Simulation summary

Crystal & Symmetry & System & Functional & Result & experiment \\
\hline
Lu (lutetium) & P6$_{3}$/mmc & - & DFT (PBEsol) & average volume per atom 27.6 Å3/atom & volume 29.50 Å³/atom (diffraction) \\
Ag (silver) & - & external pressure of 6 GPa & PET-OMAD-S (machine-learned potential) & v$_{L}$ (polycrystal) 4.229 km/s; transverse elastic wave velocity in the polycrystal 2.066 km/s; Debye temperature Θ$_{D}$ from the average sound velocity 274.9 K & Ag (Fm-3m) at ambient pressure: longitudinal speed of sound 3.65 km/s (polycrystal, 295 K), transverse speed of sound 1.66 km/s (polycrystal); Ag (fcc, Fm-3m) at ambient pressure: Debye temperature 215 K \\
YTi$_{3}$N$_{4}$ & Pm$\bar{3}$m & - & DFT (PBEsol) & formation energy from the elements -1.71 eV per atom & - \\
RhAl3 & Pm-3m & - & PW91 & bulk modulus 134 GPa & - \\